DFT results

r2SCAN+rVV10 run on BiSb3I2 [C2/m, No. 12] finished: G = 13 GPa, Young's modulus = 31 GPa
DFT-r2SCAN run on Li2Cd3GeTe4S2 [P1, No. 1] finished: theoretical direct gap Eg^dir = 1.18 eV
DFT-r2SCAN run on Gd2C [P-3m1, No. 164] finished: largest local moment = 7.10 μB, magnetic polarization J = 2.62 T, absolute spin polarisation at the Fermi level = 84 %, magnetic energy difference ΔE = E_other − EFM (lowest-energy other order) = 90 meV per magnetic atom; vs experiment: Gd2C (anti-CdCl2-type layered rhombohedral, R-3m): saturation moment per atom = 5.2 μB (single crystal, 2 K, vibrating sample magnetometry)
Boltzmann equation in r2SCAN run on SiPO3N [P1, No. 1], temperature: 300 finished: mean κ_lat at T = 300 K obtained by solving the phonon Boltzmann equation with r2SCAN force constants = 25.76 W/(m K), minimum over directions of the r2SCAN lattice thermal conductivity (LTC) at 300 K = 22.3 W/(m K), ratio of κL in the most conductive direction to that in the least conductive at 300 K (Boltzmann transport, r²SCAN) = 1.28, average relative linewidth ⟨Γ/ω⟩ at 300 K from the r2SCAN phonon Boltzmann equation = 1.10 %, relative coherence contribution to the lattice thermal conductivity at 300 K (BTE, r2SCAN) = 1.00 %